Computed values

At the HSE06 level, Ir₂CuZn₃ in Cmmm (in the unit cell of Ir₂AuZn₃) shows a mean density of states in a window of roughly ±0.2 eV centred on EF of 0.141 states/eV per atom. At the PET-MAD-S 1.6 (machine-learned potential) level, ZrSnSe₂Te₂ in C2/m shows a volume of 30 Å^3/atom. At the HLE16 level, BaBeAsH in P3m1 shows an average electronic part of the relative permittivity of 7.918, an isotropically averaged refractive index n(λ → ∞) of 2.814 and an optical anisotropy Δn (ne − no) of -0.232. According to SCAN, VFe₃ in Pm3̄m (+1% strain along the [111] axis, no transverse cell relaxation) (remark: doubtful) has a magnetic moment of 1.2 Bohr magnetons per atom. According to PBEsol, CaGa2Si2 in P-3m1 has a mean density of states in a window of roughly ±0.2 eV centred on EF of 0.210 states/eV per atom, a free-carrier plasma energy averaged over all directions of 3.454 eV, an ωp (basal plane) of 3.791 eV, a ρ0λ averaged over transport directions of 29.54 10⁻¹⁶ Ω m² and a product of resistivity and electron mean free path in the ab plane of 24.99 10⁻¹⁶ Ω m². At the r2SCAN level, CsRbLi₂Hg₂Te₄ in Cmm2 shows an average distance from Rb to its 16 nearest neighbors of 4.281 Å. According to LDA, MoCo in P4/mmm (biaxial ε∥ = +2%, (001) plane) has a lowest Γ-point phonon frequency excluding acoustic modes (imaginary reported as negative) of 176.9 1/cm. According to HSE06, Pb₄Ge₃Sn in R3m has a volume of 33 Å^3/atom. According to PET-OMAD-S (machine-learned potential), Ca2STe in R-3m has a volume of 26 Å^3/atom. At the PET-MAD-S 1.6 (machine-learned potential) level, MgTl2ZnF6 in Fm-3m shows a volume of 14 Å^3/atom. According to PET-MAD-S 1.6+D3(BJ) (machine-learned potential), Ba₆TiO₈ in Fm3̄m has an arithmetic mean of the Voigt and Reuss shear moduli of 43.26 GPa, an E_VRH of 111.1 GPa, an elastic stiffness constant C11 of 151.3 GPa, an elastic stiffness constant C12 of 53.25 GPa, an elastic stiffness constant C44 of 39.80 GPa and a Poisson's ratio from the Hill-averaged bulk and shear moduli of 0.284. According to Stillinger-Weber (force field), Hg3ZnSe2STe in Cm has a volume of 27 Å^3/atom. At the HSE06 level, CaHOAt in C2/m shows a lattice constant a of 12.80 Å, a length of lattice vector b of 4.160 Å, a lattice parameter c of 7.284 Å, a calculated density of 4.853 g/cc, a mean nearest-neighbour distance of 1.840 Å and an angle between the a and c axes of the conventional cell of 109.6 degrees. According to vdW-DF-C09, Y₂C₃N₆ in C2/m has a volume of 12 Å^3/atom. According to PET-OMat-S (machine-learned potential), Pb₂GeSi₅ in P3m1 has an elastic stiffness constant C44 of 28.05 GPa, a Poisson's ratio from the Hill-averaged bulk and shear moduli of 0.263, a longitudinal sound speed in the polycrystalline material of 4.362 km/s, a vt (polycrystal) of 2.474 km/s and a ΘD (elastic) of 277.7 K. According to PBEsol, KNaI2Cl4 in P-1 has a volume of 34 Å^3/atom. At the PET-MAD-S 1.6 (machine-learned potential) level, FeB-type titanium monosilicide (biaxial ε∥ = +0.8%, (100) plane) shows an E_strained − E_unstrained of 1.700 meV/atom and a mean in-plane stress σ∥ (positive = tensile) of 2.251 GPa. At the r2SCAN+D3(BJ)-ATM level, Sr₆Te₃S₂Se in C2 (remark: doubtful) shows an electron effective mass m* of 0.39 mₑ. At the HSE06+D3(BJ) level, bismuth thioiodide (BiSI) in C2/m shows a lowest Γ-point phonon frequency excluding acoustic modes (imaginary reported as negative) of 41.34 1/cm. At the HSE06 level, dilithium oxide (Li₂O) in Pnma (-0.5% [010] uniaxial strain) shows a computed E_gap of 7.6 eV. Experimentally, unstrained Li2O (Fm-3m) has an optical gap of 6.6 eV (optical absorption). At the PET-MAD-S 1.6+D3(BJ) (machine-learned potential) level, MgCdHgS₃ in Cm shows a lowest Γ-point phonon frequency excluding acoustic modes (imaginary reported as negative) of 33.69 1/cm, an average lattice thermal conductivity at 300 K of 1.672 W/m·K and a directionally averaged lattice thermal conductivity at 300 K without isotope scattering of 1.694 W/m·K. According to PBEsol, Hf₃Zr in Pmm2 (in the unit cell of Sc₃Zr) has an electron-phonon coupling parameter of 0.480 and a mean free path of electrons at 300 K of 4.024 nm. At the r2SCAN level, Y₂InCu₃O₆ in C2/m shows a volume of 15 Å^3/atom. According to LDA, La₃PbO₂ in Fmmm has a mean density of states in a window of roughly ±0.4 eV centred on EF of 0.481 states/eV per atom.